{"formula": "InAl2NAs2", "sg": "I-4m2", "xc": "PET-OMat-S (machine-learned potential)", "C44 [GPa]": 41.95}
{"formula": "InGaSb2", "sg": "P3m1", "xc": "LDA", "remark": "doubtful", "C44 [GPa]": 21.66, "ν_VRH": 0.273, "empirical-model Hv [GPa]": 4.011, "longitudinal acoustic velocity (polycrystalline average) [km s⁻¹]": 3.839, "vt (polycrystal) [km s⁻¹]": 2.144, "θD from the mean sound velocity [K]": 226.8}
{"formula": "MgNi2Sn", "sg": "Fm-3m", "xc": "PBEsol", "C44 [GPa]": 88.70, "ν_VRH": 0.318, "longitudinal acoustic velocity (polycrystalline average) [km s⁻¹]": 5.134, "vt (polycrystal) [km s⁻¹]": 2.652, "θD from the mean sound velocity [K]": 365.6}
{"formula": "SnSi6C4Ge3", "sg": "R3m", "xc": "MACE-MPA-0 (machine-learned potential)", "C44 [GPa]": 1.73}
{"formula": "lonsdaleite Ge", "xc": "PET-MAD-S 1.6 (machine-learned potential)", "C44 [GPa]": 30.96, "ν_VRH": 0.237, "empirical-model Hv [GPa]": 5.742, "longitudinal acoustic velocity (polycrystalline average) [km s⁻¹]": 4.590, "vt (polycrystal) [km s⁻¹]": 2.695, "θD from the mean sound velocity [K]": 312.6, "lab value": "Ge (Fd-3m): Poisson's ratio 0.278 (close to -s12/s11, cube-axis value), microindentation hardness 800 kgf/mm² (single crystal), longitudinal speed of sound 5400 m/s (low frequency), transverse speed of sound 3.1 km/s (293 K); Ge (phase not stated): Debye temperature 374 K (listed as high-temperature value)"}
{"formula": "CdZnO2", "sg": "P3m1", "xc": "PBEsol", "C44 [GPa]": 17.05, "ν_VRH": 0.405, "longitudinal acoustic velocity (polycrystalline average) [km s⁻¹]": 4.857, "vt (polycrystal) [km s⁻¹]": 1.940, "θD from the mean sound velocity [K]": 272.7}
{"formula": "MgZnSi2Sb4", "sg": "I-4", "xc": "MACE-MPA-0 (machine-learned potential)", "C44 [GPa]": 21.64}
{"formula": "Cd7ZnTe8", "sg": "P3m1", "xc": "PET-OMat-S (machine-learned potential)", "C44 [GPa]": 11.72, "ν_VRH": 0.329, "longitudinal acoustic velocity (polycrystalline average) [km s⁻¹]": 3.085, "vt (polycrystal) [km s⁻¹]": 1.559, "θD from the mean sound velocity [K]": 158.3}
{"formula": "In3Sc2N5", "sg": "R-3m", "xc": "PET-OMAD-S+D3(BJ) (machine-learned potential)", "C44 [GPa]": 96.94}
{"formula": "TaWMo2", "sg": "Fm-3m", "xc": "PBE", "C44 [GPa]": 97.09, "intraband plasma frequency ωp (isotropic average) [eV]": 7.306, "orientationally averaged ρλ figure of merit [10⁻¹⁶ Ω m²]": 7.732, "ν_VRH": 0.308, "longitudinal acoustic velocity (polycrystalline average) [km s⁻¹]": 5.385, "vt (polycrystal) [km s⁻¹]": 2.838}
{"formula": "rock-salt HfN", "sg": "Fm-3m", "xc": "PW91", "C44 [GPa]": 119.5, "ν_VRH": 0.256, "longitudinal acoustic velocity (polycrystalline average) [km s⁻¹]": 5.946, "vt (polycrystal) [km s⁻¹]": 3.404, "θD from the mean sound velocity [K]": 496.2, "lab value": "C44 150 GPa (295 K, neutron scattering), Poisson's ratio 0.25 (cubic), Debye temperature 421 K (calorimetric)"}
{"formula": "AuCu3-type LuGa3", "xc": "PBE", "C44 [GPa]": 36.55, "ν_VRH": 0.273, "longitudinal acoustic velocity (polycrystalline average) [km s⁻¹]": 3.694, "vt (polycrystal) [km s⁻¹]": 2.065, "θD from the mean sound velocity [K]": 257.3, "lab value": "Debye temperature 232 K (cubic AuCu3-type, single crystal, calorimetric, specific heat)"}